formula  symmetry  system  functional  result  experimental value
chalcopyrite CuGaSe2  -  at the r2SCAN geometry  an optimally tuned hybrid with spin-orbit coupling  computed minimum vertical gap between the valence and conduction bands 1.39 eV  band gap = 1.68 eV (chalcopyrite)
Y5Pb3  P63/mcm  -  r²SCAN+D4  net magnetization 0.04 μ_B/atom  -
tetragonal Si2W  -  -  PBE+D3  second-order elastic constant C33 578 GPa; second-order elastic constant C44 217 GPa; second-order elastic constant C66 222 GPa  C33 = 552.3 GPa, C44 = 211.6 GPa, C66 = 217.5 GPa
In2Na2S6Si  Cc, monoclinic  -  r²SCANh  volume per atom 25.1 Å³ per atom  volume = 24.43 Å³/atom (293 K, diffraction)